Simulation summary

Crystal  Symmetry  System  Method  Remark  Mean atomic volume [Å^3/atom]  lab value
hexagonal In1 Sb1 Sn1  P63mc  -1.2% [0001] uniaxial strain  HSE  -  30  -
B33 ZrPd  -  -  r²SCAN  -  19  -
YNi3Cu2  P6/mmm  -  r²SCAN  -  14  -
TaRuAl  Imma  -  r²SCAN  -  15  -
Mg2Hg4Se5S  Cm  -  r²SCAN  -  28  -
trigonal Mo1 Ta1 W4  P-3m1  -  BLYP  -  17  -
tetragonal aluminium nitride  P42/mnm  biaxially strained by -1% in the (110) plane  DFT-LDA  -  10  unstrained AlN (P63mc): volume = 10.43 Å³/atom (diffraction)
ilmenite nickel titanium oxide  -  +1.5% [1-100] uniaxial strain  r2SCAN+rVV10  not the ground state  10  unstrained NiTiO3 (R-3): volume = 10.11 Å³/atom (diffraction)
tetragonal Mo2 Pt1 Ta1  P42/mmc  -  r²SCAN  -  16  -
Ca3CdO4  Pmmm  -  PET-OMAD-S+D3(BJ) (machine-learned potential)  -  13  -
monoclinic Ca1 K2 S4 Ti1  P2/m  -  PET-OMat-S (machine-learned potential)  -  24  -
trigonal lithium silicofluoride  P-31m  -  r²SCAN  -  9  -
tetragonal As1 Br1 Mg1 Sr1  P4/nmm  -  GGA-PBEsol  -  26  -
orthorhombic Ir1 Ni1 Ru2  Pmm2  -  MACE-MPA-0 (machine-learned potential)  -  13  -
monoclinic Ba1 Cu4 Sb4 Sr3  C2/m  -  SevenNet-l3i5 (machine-learned potential)  -  27  -
ScAl2N3  P3m1  at 8 GPa  GGA-PBEsol  -  11  -
NaYSeTe  R3m  -  DFT-LDA  -  27  -
trigonal C6 Si3 Ta1 Ti2  P3m1  -  rMS-RPBEl  -  12  -
monoclinic As2 B2 In2 P1 Sb1  Pm  -  WC  -  21  -
monoclinic Cd1 Mg1 Se3 Zn1  Cm  -  HSE  -  26  -
Ag3Si  P63/mmc  -  HSE12s  -  17  -
monoclinic Lu2 P2 Pd1 Pt1  Cm  -  SevenNet-0 (machine-learned potential)  -  18  -
Li2Sn2Se3  C2/m  -  r²SCAN  -  25  -
cubic Be1 F6 Na1 Rb2  Fm-3m  -  mBEEF  -  14  -
tetragonal Mg1 O3 Zn2  I4/mmm  -  r²SCAN  -  10  -
monoclinic Cd2 Hg1 Mg1 Se1 Te3  Cm  -  HSE  -  33  -
Zr2Cu4Si3Ge  Amm2  -  r2SCAN+SOC  -  15  -
cubic Hf4 N1  Pm-3m  -0.75% [001] uniaxial strain  PET-OMat-S (machine-learned potential)  -  18  -
trigonal Se4 Te2 W3  P-3m1  -  vdW-DF2  -  26  -
double perovskite strontium aluminum niobate  -  +1.6% [110] uniaxial strain  GGA-PBEsol  -  12  -
Ag2HgSiSe2Te2  Fmm2  -  PET-OMAD-S (machine-learned potential)  -  28  -
trigonal Hf1 S2 Se4 Ti2  P3m1  -  rVV10  -  23  -